DFT results

| Compound | Symmetry | Functional | Cell volume per atom [Å³ per atom] | experimental value |
|---|---|---|---|---|
| CdC2O4·3H2O | P-1 | r2SCAN+rVV10 | 9.3 | volume 9.67 Å³/atom (100 K, diffraction) |
| Ce2NiB10 | Pbam, no. 55 | r²SCAN | 10.0 | volume 10.28 Å³/atom (diffraction) |
| CaPuPd2P2 | P-3m1 | r²SCAN | 19.5 | - |
| Rh3PdAl4 | P4/mmm, no. 123 | r²SCAN | 13.5 | - |